According to GGA-PBEsol, Rb5PI2 (P4/mmm) has an orientationally averaged effective hole mass (harmonic average) of 1.934 m_e.
According to PET-OMat-S (machine-learned potential), Ge2Sb2Se5 (Cm) has a mean atomic volume of 27.2 Å³ per atom.
According to PBE+D3(BJ), Zn2Sc2S5 (P-3m1) has an E_form of -1.37 eV per atom.
At the GGA-PBE level, cubic Rb2SiF6 (Fm-3m) (uniaxial strain ∥ [001]: +1%, transverse dimensions constant) shows a nearest-neighbor distance averaged over all atoms of 2.024 Å, a shortest Rb–neighbor distance in the first coordination shell of 3.089 Å and a longest Rb–X distance (X = first-shell neighbor) of 3.101 Å.
At the HSE06@PBE level, Ba2ZrSnO6 (P4/mmm) (8 GPa, initial space group Amm2) shows a theoretical energy gap of 5.77 eV. When BaZr0.5Sn0.5O3 (alloy, Pm-3m) at ambient pressure is measured, the band gap is 4.2 eV (UV-vis diffuse reflectance at room temperature).
At the LDA level, CdSnN2 (R3m) shows a frequency of the lowest Γ-point optical mode (negative values denote imaginary frequencies) of 67.75 cm⁻¹.
At the GGA-PBEsol level, CuTaS3 (Pnma) (-2% biaxial strain in the (001) plane) shows a mean atomic volume of 18.6 Å³ per atom. As measured, unstrained CuTaS3 (Pnma) has a volume of 19.80 Å³/atom (diffraction).
At the r²SCAN level, a two-dimensional structure of YLuCl6 shows a frequency of the lowest Γ-point optical mode (negative values denote imaginary frequencies) of 58.77 cm⁻¹.
According to GGA-PBEsol, Y3GaO6 (Cmc21) (-0.5% uniaxial strain along [001]) (remark: doubtful) has an orientationally averaged effective hole mass (harmonic average) of 1.769 m_e.
According to GGA-PBE, HfZrC2 (R-3m) (-3.6% biaxial strain in the (0001) plane, other dimensions held) has a DOS near E_F (about ±0.2 eV) of 0.138 states/eV per atom.
According to r²SCAN, WMoO4 (Cmmm) (+0.75% uniaxial strain along [010]) has a DOS at the Fermi level of 0.276 states/eV per atom, an energy difference ΔE with respect to the unstrained lattice of 1.212 meV/atom and a uniaxial normal stress (compression negative) of 4.845 GPa.
At the GGA-PBEsol level, Te2GeO6 (P21/c) (+2% uniaxial strain along [001]) shows a cell parameter a of 5.251 Å, a b of 6.763 Å, a c-axis length of 9.092 Å, a ρ_calc of 5.288 g/cm^3, a nearest-neighbor distance averaged over all atoms of 1.900 Å and a shortest Ge–neighbor distance in the first coordination shell of 1.894 Å.
According to GGA-PBE, TaNb3C3 (R3m) (+1% isotropic strain within the (0001) plane) has an out-of-plane strain ε_⊥ for the (0001) orientation of -0.638 %.
At the GGA-PBE level, Ti4Co7Ge6 (Im-3m) (at 1.5 GPa) shows a cell parameter a of 7.636 Å, a ρ_calc of 7.755 g/cm^3, a nearest-neighbor distance averaged over all atoms of 2.460 Å, a shortest Co–neighbor distance in the first coordination shell of 2.386 Å, a longest Co–X distance (X = first-shell neighbor) of 2.387 Å and a ΔV/V of -0.842 %.
At the GGA-PBEsol level, IrCoNi2Si4 (Pm) (-3% isotropic strain within the (001) plane) shows a cell parameter a of 5.041 Å, a b of 3.166 Å, a c-axis length of 6.031 Å, a ρ_calc of 8.297 g/cm^3, a nearest-neighbor distance averaged over all atoms of 2.274 Å and a shortest Si–neighbor distance in the first coordination shell of 2.231 Å.
At the revPBE level, alpha-MnS (Fm-3m) (remark: not the ground state; without LO-TO splitting) shows a highest-frequency Γ mode without LO–TO splitting of 186 cm⁻¹. Measurements on MnS (Fm-3m) find a highest zone-centre phonon of 185 cm⁻¹ (rock salt, infrared reflectance).
According to SevenNet-l3i5+D3(BJ) (machine-learned potential), PCl3 (P63) has a bulk modulus K of 6 GPa.
According to r²SCAN, ordered InP0.375As0.625 (Amm2) has an E_form of -0.38 eV per atom.
According to GGA-PBEsol, Li16Ta2P8O (R-3) has an E_form of -0.82 eV per atom.
According to PBE+D3(BJ), Ge2CO2 (I-4m2) (-0.5% isotropic strain within the (001) plane) has a cell parameter a of 3.115 Å, a c-axis length of 12.50 Å, a ρ_calc of 5.182 g/cm^3, a nearest-neighbor distance averaged over all atoms of 1.843 Å, a shortest Ge–neighbor distance in the first coordination shell of 1.820 Å and a longest Ge–X distance (X = first-shell neighbor) of 1.938 Å.
At the GGA-PBEsol level, HfZrTi4N6 (C2/m) shows a DOS near E_F (about ±0.4 eV) of 0.367 states/eV per atom, a Voigt–Reuss–Hill shear modulus of 182.0 GPa, a modulus of elasticity (Hill average) of 449.8 GPa, a ν (Hill average) of 0.236, a longitudinal wave speed c_L in a polycrystal of 8.388 km s⁻¹ and a transverse sound velocity v_t of the polycrystalline aggregate of 4.931 km s⁻¹.
According to GGA-PBEsol, AgHF2 (R-3m) (at p = 12 GPa) has a theoretical energy gap of 1.46 eV.
According to SCAN, tetragonal HfO2 (remark: doubtful: it includes the strain energy of another functional's geometry) has an energy per atom referenced to the C2/m structure of -29.85 meV/atom.
At the revTPSS level, AlBNSb (P3m1) (remark: doubtful) shows a mean magnitude of the group velocity on the Fermi surface of 9.263 10⁵ m/s.